Simulation summary

When Sn₂H₂Cl₄ (#14) (at 1 GPa) is calculated with LDA (remark: doubtful), the electron effective mass m* is 1.30 m_e.

We ran LDA on EuMg₂La (#225) and found that its magnetic moment per atom is 1.83 Bohr magnetons per atom.

We ran GGA-PBEsol on V4CrCo3 (P4/mmm) (+2% biaxial strain in the (001) plane) and found that its lattice constant a is 2.924 Å, its lattice parameter c is 11.12 Å, its ρ_calc is 7.560 g/cc, its average distance from each atom to its closest neighbor is 2.482 Å, its minimum first-shell distance around V is 2.479 Å and its distance from vanadium to the furthest atom in its first coordination sphere is 2.924 Å.

We ran HSE06+D3(BJ) on Ta₃SBr₇ (#8) (uniaxial [010] strain of +3%, laterally clamped) and found that its calculated lowest direct bandgap is 1.596 eV and its median energy of optical excitations is 6.430 eV.

When Sn6N6TeS2 (P-31m) is calculated with mBEEF, the volume per atom is 15.8 A^3/atom.

When ScPt5Ga2 (I4/mmm) is calculated with GGA-PBEsol, the volume per atom is 15.0 A^3/atom.

When Co₇RhNi₂ (#156) is calculated with SevenNet-l3i5 (machine-learned potential), the volume per atom is 11.3 A^3/atom.

We ran HSE06 on FeGaO3 (P63/mmc) (spins up-down-up-down) and found that its calculated band gap E_g is 3.19 eV. As measured, FeGaO3 (orthorhombic Pna21) has a band gap of 2.2 eV (powder, 300 K, UV-vis diffuse reflectance).

When CrMoCN (#156) (+1% biaxial strain parallel to (0001)) is calculated with r²SCAN+rVV10, the D(E) averaged from about 0.2 eV below to about 0.2 eV above E_F is 0.513 states/eV per atom, the mean Fermi velocity ⟨v_F⟩ is 3.983 10⁵ m/s, the strain energy E_s is 3.926 meV/atom and the mean in-plane stress (negative in compression) is 6.883 GPa.

When CrB-type NbB is calculated with r²SCAN-L, the D(E) averaged from about 0.2 eV below to about 0.2 eV above E_F is 0.245 states/eV per atom and the mean Fermi velocity ⟨v_F⟩ is 5.756 10⁵ m/s.

When ScIr₂Cd (#225) is calculated with v2-sregTM, the calculated band gap E_g is 0.00 eV.

We ran HSEsol+SOC on MoRuSi (#62) and found that its calculated band gap E_g is 0.00 eV.